MACE-MPA-0 (machine-learned potential) predicts that TiNbCo<sub>2</sub>Cu<sub>2</sub> (P-3m1) has a bulk elastic modulus of 161 GPa.
r2SCAN+D3(BJ) gives NiAs-type AlAs (P6<sub>3</sub>/mmc) a DOS near E<sub>F</sub> (about ±0.4 eV) of 0.189 states/eV per atom.
PBEsol gives ZnInPO (Pmc2<sub>1</sub>) an E<sub>f</sub> of -0.73 eV/atom.
HSE06 predicts that Al<sub>2</sub>SbAs (P-3m1) (superlattice period 2 + 2) has a calculated E<sub>g</sub> of 0.00 eV.
r²SCAN gives Cd<sub>4</sub>SeTe<sub>3</sub> (R3m) (remark: doubtful: it includes the strain energy of another functional's geometry) an E<sub>f</sub> of -0.59 eV/atom.
RPA@r2SCAN predicts that HfNbSi<sub>2</sub>C<sub>4</sub> (Pm) (superlattice period 1 + 1) has an E<sub>f</sub> of -0.04 eV/atom.
PBEsol predicts that PdPt2NiSiGe (P3m1) (1 + 1 superlattice) has a volume per atom of 14.3 Å³ per atom.
PBEsol predicts that TaNbGa (I4mm) has a reflectance at 589 nm of 49.90 %, a refractive index at 589 nm of 3.369, a refractive index at 193 nm of 1.717 and an absorption index k at 193 nm of 2.810.
PBEsol predicts that MnCu<sub>4</sub>ZnIn<sub>2</sub> (P4/mmm) has a ρ of 8.825 g/cm3, a mean nearest-neighbour distance of 2.653 Å, a cell parameter a of 4.104 Å, a cell parameter along the c axis of 6.749 Å and an avg. distance from In to its 12 NNs of 2.738 Å.
SevenNet-l3i5 (machine-learned potential) gives FeCo2Ir2ZnGa2 (P4mm) (1 + 1 superlattice) an E<sub>f</sub> of -0.23 eV/atom.
Experimentally, SnSb (Fm-3m) has a volume of 28.79 Å³/atom (diffraction). PET-OMAD-S (machine-learned potential) gives SnSb (Pmma) (superlattice period 3 + 3) a volume per atom of 27.5 Å³ per atom.
PBEsol predicts that Y2Fe2In (Cmmm) has a volume per atom of 20.0 Å³ per atom.